First-principles data

r²SCAN+rVV10 predicts that Sb2STeSe (P2/m) has a lattice constant a of 7.032 Å, a lattice constant b of 4.074 Å, a lattice constant c of 10.03 Å, a density of 5.699 g/cm³, a mean distance to the nearest neighbour of 2.828 Å and a β of the conventional cell of 102.1 °.
DFT (r2SCAN) gives CdHgTe3Zn (Imm2) a lattice constant a of 4.519 Å, a lattice constant b of 4.527 Å, a lattice constant c of 19.34 Å, a density of 6.387 g/cm³ and a mean distance to the nearest neighbour of 2.752 Å.
hybrid DFT (HSE06) predicts that Al2HgSeTe3 (P1) has a lattice constant a of 6.121 Å, a lattice constant b of 6.153 Å, a lattice constant c of 7.195 Å, a density of 5.441 g/cm³ and a mean distance to the nearest neighbour of 2.555 Å.
DFT (r2SCAN) gives Na (sodium) (Im-3m) (under biaxial strain of -2.25% in the (111) plane) a lattice constant a of 4.186 Å, a mean distance to the nearest neighbour of 3.593 Å and a shortest distance from Na to its first shell of neighbours of 3.593 Å. As measured, unstrained Na (bcc, Im-3m) has a = 4.29 Å (298 K).
DFT (r2SCAN) gives AlB2-type vanadium diboride (uniaxially strained by +1.5% along [0001]) a lattice constant a of 2.979 Å, a lattice constant c of 3.059 Å, a density of 5.125 g/cm³, a mean distance to the nearest neighbour of 1.914 Å, a shortest distance from B to its first shell of neighbours of 1.720 Å and a longest distance from B to its first shell of neighbours of 1.720 Å. As measured, unstrained VB2 (AlB2 type, P6/mmm) has a = 2.998, c = 3.057 Å. As measured, unstrained VB2 (hexagonal, P6/mmm) has a density of 5.1 g/cm³ (X-ray).
DFT (r2SCAN) gives CGe4Si5 (I-4m2) a lattice constant a of 3.747 Å, a lattice constant c of 26.69 Å, a density of 3.927 g/cm³, a mean distance to the nearest neighbour of 2.280 Å, a shortest distance from Si to its first shell of neighbours of 2.111 Å and a longest distance from Si to its first shell of neighbours of 2.356 Å.
DFT (r2SCAN) predicts that Ge2HfO8Sn (Cmmm) has a lattice constant a of 6.473 Å, a lattice constant b of 6.583 Å, a lattice constant c of 6.091 Å, a density of 7.299 g/cm³ and a mean distance to the nearest neighbour of 1.927 Å.
DFT (r2SCAN) predicts that tetragonal PbTiO3 (P4mm) (+1.5% biaxial strain in the (110) plane) has a lattice constant a of 3.884 Å, a density of 7.548 g/cm³, a mean distance to the nearest neighbour of 1.995 Å, a shortest distance from Pb to its first shell of neighbours of 2.493 Å, a longest distance from Pb to its first shell of neighbours of 2.857 Å and a strain normal to the (110) plane of -0.714 %. In the lab, unstrained PbTiO3 (P4mm) shows a density of 7.72 g/cm³ (ceramic). In the lab, unstrained PbTiO3 (tetragonal perovskite, P4mm) shows a = 3.902, c = 4.156 Å (single crystal, 298 K, neutron diffraction).
DFT (r2SCAN) predicts that Rb2KInBr4 (P2/m) has a lattice constant a of 8.276 Å, a lattice constant b of 4.794 Å, a lattice constant c of 8.319 Å, a density of 3.438 g/cm³, a mean distance to the nearest neighbour of 3.358 Å and a β of the conventional cell of 109.4 °.
DFT-PBEsol gives Ba2Cu2In (Immm) a lattice constant a of 4.608 Å, a lattice constant b of 5.902 Å and a density of 6.440 g/cm³.
DFT (r2SCAN) gives PtSSi (Pca2_1) a lattice constant a of 5.798 Å, a lattice constant b of 5.885 Å, a lattice constant c of 5.746 Å, a density of 8.645 g/cm³, a mean distance to the nearest neighbour of 2.268 Å and a shortest distance from S to its first shell of neighbours of 2.215 Å.
DFT (r2SCAN) predicts that F2HNa3 (Immm) has a lattice constant a of 3.291 Å, a lattice constant b of 4.642 Å, a lattice constant c of 9.869 Å, a density of 2.379 g/cm³, a mean distance to the nearest neighbour of 2.305 Å and a shortest distance from H to its first shell of neighbours of 2.321 Å.
DFT (r2SCAN) gives rock-salt magnesium selenide (Fm-3m) (at a pressure of 6 GPa) a lattice constant a of 5.326 Å, a density of 4.540 g/cm³, a mean distance to the nearest neighbour of 2.663 Å, a shortest distance from Se to its first shell of neighbours of 2.663 Å, a longest distance from Se to its first shell of neighbours of 2.663 Å and a change in volume of -7.363 %. Experiment gives MgSe (rock salt, Fm-3m) at ambient pressure a density of 4.2 g/cm³. Experiment gives MgSe (rock-salt, Fm-3m) at ambient pressure a = 5.45 Å (298 K).
DFT (r2SCAN) gives BaTaRuAs2 (I-4m2) a lattice constant a of 3.974 Å, a lattice constant c of 14.18 Å, a density of 8.444 g/cm³ and a mean distance to the nearest neighbour of 2.735 Å.
DFT (r2SCAN) gives PdSb2 (palladium diantimonide) (Pnnm) a lattice constant a of 5.357 Å, a lattice constant b of 6.580 Å, a lattice constant c of 4.073 Å, a density of 8.094 g/cm³, a mean distance to the nearest neighbour of 2.662 Å and a shortest distance from Sb to its first shell of neighbours of 2.662 Å. When PdSb2 (pyrite, Pa-3) is measured, the density is 8.625 g/cm³ (298 K).
DFT (r2SCAN) predicts that MgAl2O4 spinel (Fd-3m) (-1.5% uniaxial strain along [111]) has a lattice constant a of 8.054 Å, a density of 3.618 g/cm³, a mean distance to the nearest neighbour of 1.911 Å, a shortest distance from Mg to its first shell of neighbours of 1.921 Å, a longest distance from Mg to its first shell of neighbours of 1.935 Å and a mean transverse strain of 0.302 %. Experimentally, unstrained MgAl2O4 (spinel, Fd-3m) has a = 8.102 Å and a density of 3.6 g/cm³ (296 K).
DFT (r2SCAN) gives Ba3O9SrTa2 (P-3m1) a lattice constant a of 5.962 Å, a lattice constant c of 7.572 Å, a density of 7.164 g/cm³, a mean distance to the nearest neighbour of 2.182 Å, a shortest distance from Ba to its first shell of neighbours of 2.915 Å and a longest distance from Ba to its first shell of neighbours of 2.984 Å. As measured, it has a = 5.95, c = 7.47 Å (powder).
DFT (r2SCAN) gives tetragonal yttrium dicarbide (I4/mmm) (under biaxial strain of -2% in the (001) plane) a lattice constant a of 3.603 Å, a lattice constant c of 6.198 Å, a density of 4.661 g/cm³, a mean distance to the nearest neighbour of 1.680 Å, a shortest distance from C to its first shell of neighbours of 1.294 Å and a longest distance from C to its first shell of neighbours of 1.294 Å. Measurements on unstrained YC2 (CaC2 type, I4/mmm) find a = 3.664, c = 6.169 Å (297 K, neutron diffraction) and a density of 4.528 g/cm³.
DFT (r2SCAN) predicts that In3Ga2B2P7 (R3m) has a lattice constant a of 3.818 Å, a lattice constant c of 66.79 Å, a density of 4.269 g/cm³ and a mean distance to the nearest neighbour of 2.243 Å.
DFT (r2SCAN) predicts that CuHfIr (Cmcm) has a lattice constant a of 4.193 Å, a lattice constant b of 9.088 Å, a lattice constant c of 5.058 Å, a density of 14.96 g/cm³, a mean distance to the nearest neighbour of 2.615 Å and a shortest distance from Ir to its first shell of neighbours of 2.610 Å.
DFT (r2SCAN) gives Ag2Cu3Ta (P4mm) (at a pressure of 16 GPa) a lattice constant a of 2.737 Å, a lattice constant c of 10.62 Å, a density of 12.27 g/cm³, a mean distance to the nearest neighbour of 2.542 Å, a shortest distance from Ag to its first shell of neighbours of 2.611 Å and a longest distance from Ag to its first shell of neighbours of 3.152 Å.
DFT (r2SCAN) gives CsO (Cmce) a lattice constant a of 7.553 Å, a lattice constant b of 7.705 Å, a lattice constant c of 7.218 Å, a density of 4.708 g/cm³, a mean distance to the nearest neighbour of 2.229 Å and a mean distance from Cs to its 6 nearest neighbours of 3.017 Å. Experimentally, CsO (Immm) has a density of 4.74 g/cm³ (powder, X-ray density).
r²SCAN+D3(BJ) predicts that Mg3AlGaSe6 (R3m) (-1.5% uniaxial strain along [1-100]) has a lattice constant a of 3.939 Å, a lattice constant c of 58.17 Å, a density of 4.058 g/cm³, a mean distance to the nearest neighbour of 2.498 Å, a shortest distance from Al to its first shell of neighbours of 2.584 Å and a longest distance from Al to its first shell of neighbours of 2.680 Å.
hybrid DFT (HSE06) predicts that F6NiSr (R-3m) (at a pressure of 12 GPa) has a lattice constant a of 6.813 Å, a lattice constant c of 6.436 Å, a density of 5.012 g/cm³, a mean distance to the nearest neighbour of 1.842 Å, a shortest distance from Ni to its first shell of neighbours of 1.741 Å and a longest distance from Ni to its first shell of neighbours of 1.741 Å. When F6NiSr (R-3m) at ambient pressure is measured, a = 7.074, c = 6.656 Å (diffraction).
DFT (r2SCAN) gives Cu2Sb-type MnAlGe (P4/nmm) a lattice constant a of 3.858 Å, a lattice constant c of 5.977 Å, a density of 5.771 g/cm³, a mean distance to the nearest neighbour of 2.521 Å and a mean distance from Ge to its 9 nearest neighbours of 2.629 Å. Experiment gives MnAlGe (P4/nmm) a = 3.91, c = 5.943 Å (tetragonal, X-ray diffraction) and a density of 5.65 g/cm³ (tetragonal).
DFT (r2SCAN) predicts that ordered Hg0.75Zn0.25Se (Amm2) (at a pressure of 2 GPa) has a lattice constant a of 4.205 Å, a lattice constant b of 8.478 Å, a lattice constant c of 12.02 Å, a density of 7.620 g/cm³, a mean distance to the nearest neighbour of 2.541 Å and a mean distance from the Se site to its 4 nearest neighbours of 2.595 Å.
r²SCAN+D3(BJ) gives HfS3Se5Sn3 (P3m1) (uniaxially strained by +1.5% along [11-20]) a lattice constant a of 3.754 Å, a lattice constant c of 24.38 Å, a density of 5.671 g/cm³, a mean distance to the nearest neighbour of 2.628 Å, a shortest distance from Sn to its first shell of neighbours of 2.588 Å and a longest distance from Sn to its first shell of neighbours of 2.702 Å.
DFT (r2SCAN) gives ordered Ba0.5Sr0.5HfO3 (R3) (at a pressure of 5 GPa) a lattice constant a of 5.635 Å, a lattice constant c of 16.16 Å, a density of 7.599 g/cm³, a mean distance to the nearest neighbour of 2.131 Å, a shortest distance from O to its first shell of neighbours of 2.032 Å and a longest distance from O to its first shell of neighbours of 2.140 Å.
DFT (r2SCAN) gives NbAu2Ag (P4/mmm) a lattice constant a of 2.905 Å, a lattice constant c of 8.246 Å, a density of 14.19 g/cm³ and a mean distance to the nearest neighbour of 2.888 Å.
DFT (r2SCAN) gives AgCu (P4/nmm) a lattice constant a of 2.821 Å, a lattice constant c of 7.225 Å, a density of 9.901 g/cm³ and a mean distance to the nearest neighbour of 2.583 Å. When AgCu (amorphous) is measured, the density is 9.75 g/cm³ (metallic glass).
DFT (r2SCAN) gives La2PdSi3 (Pmm2) (under biaxial strain of +2% in the (001) plane) a lattice constant a of 4.296 Å, a lattice constant b of 4.440 Å, a lattice constant c of 7.128 Å, a density of 5.721 g/cm³, a mean distance to the nearest neighbour of 2.672 Å and a shortest distance from Pd to its first shell of neighbours of 2.392 Å.
DFT (r2SCAN) predicts that Mg2ZnO3 (P-3m1) has a lattice constant a of 2.991 Å, a lattice constant c of 7.306 Å, a density of 4.751 g/cm³, a mean distance to the nearest neighbour of 2.104 Å and a mean distance from Zn to its 6 nearest neighbours of 2.135 Å.